First-principles data

When tantalum digermanide (P3<sub>2</sub>12, no. 153) is calculated with r2SCAN, the length of lattice vector a is 4.970 Å and the lattice parameter c is 6.745 Å.
When Ir substituting for Al in delafossite AgAlO2 (R-3m) (1 in 7) is calculated with r2SCAN, the length of lattice vector a is 2.913 Å, the lattice parameter c is 18.45 Å, the avg. dopant–NN distance (6 neighbors) is 2.057 Å and the relative variation of the volume per atom is 2.753 %.
When BaInP (P4/nmm, no. 129) is calculated with r2SCAN, the length of lattice vector a is 4.595 Å and the lattice parameter c is 9.491 Å.
When Hf incorporated on the Ta sublattice (Hf<sub>Ta</sub>) (site 5 of 5) in ordered Ta<sub>0.625</sub>Nb<sub>0.375</sub>W (Cmm2, no. 35) (x_Hf = 10%) is calculated with r2SCAN, the length of lattice vector a is 3.226 Å, the b is 4.604 Å, the lattice parameter c is 36.33 Å, the avg. dopant–NN distance (8 neighbors) is 2.829 Å and the relative variation of the volume per atom is 0.520 %.
When vanadium incorporated on the W sublattice in CoRhW<sub>2</sub> (I4/mmm, no. 139) (1/16 substitution) is calculated with r2SCAN, the length of lattice vector a is 3.789 Å, the lattice parameter c is 7.640 Å, the avg. dopant–NN distance (12 neighbors) is 2.670 Å and the relative variation of the volume per atom is -0.582 %.
We ran r2SCAN on Rb2AgNiF6 (Fm-3m) and found that its length of lattice vector a is 8.416 Å, its theoretical density is 5.032 g/cm3, its mean nearest-neighbor separation is 2.177 Å and its shortest interatomic distance d<sub>min</sub> is 1.934 Å.
When MgSc2Mn (P4/mmm) is calculated with PBEsol, the length of lattice vector a is 3.153 Å and the lattice parameter c is 7.745 Å.
We ran r2SCAN on Sn incorporated on the In sublattice (Sn<sub>In</sub>) in AlIn<sub>2</sub>Sb<sub>3</sub> (Cm, no. 8) (1/10 substitution) and found that its length of lattice vector a is 7.887 Å, its b is 13.69 Å, its lattice parameter c is 4.549 Å, its avg. dopant–NN distance (4 neighbors) is 2.894 Å and its relative variation of the volume per atom is 1.090 %.
When Cd incorporated on the In sublattice (Cd<sub>In</sub>) (site 2 of 2) in In<sub>4</sub>La<sub>5</sub>Sr (P4/mmm, no. 123) (1/16 substitution) is calculated with r2SCAN, the length of lattice vector a is 3.956 Å, the lattice parameter c is 22.04 Å, the avg. dopant–NN distance (8 neighbors) is 3.410 Å and the relative variation of the volume per atom is -0.153 %.
When Li incorporated on the Ag sublattice (Li<sub>Ag</sub>) in Ag<sub>2</sub>Ba (Cmmm, no. 65) (1/16 substitution) is calculated with PBEsol, the length of lattice vector a is 4.787 Å, the b is 8.298 Å, the lattice parameter c is 4.296 Å, the avg. dopant–NN distance (3 neighbors) is 2.714 Å and the relative variation of the volume per atom is 0.384 %.
When CeCuOS (P4/nmm, no. 129) is calculated with PBEsol, the length of lattice vector a is 3.837 Å, the lattice parameter c is 8.327 Å, the theoretical density is 6.821 g/cm3, the mean nearest-neighbor separation is 2.339 Å and the mean nearest-neighbour (NN) distance of sulfur for a coordination number of 4 is 2.375 Å. Experimentally, it has a = 3.923, c = 8.348 Å (diffraction).
We ran r2SCAN on Nb5Si3 (I4/mcm) and found that its length of lattice vector a is 6.586 Å and its lattice parameter c is 11.88 Å. As measured, it has a = 6.57, c = 11.884 Å (α, tetragonal, Cr5B3 type).